hexagonal TaNbC$_2$ (P$\bar{6}$m2) by vdW-DF-C09 → average volume per atom 11.4 Å³/atom
B2 TiRu (Pm$\bar{3}$m) by PBEsol → average volume per atom 14.1 Å³/atom [experiment: volume = 14.47 Å³/atom (diffraction)]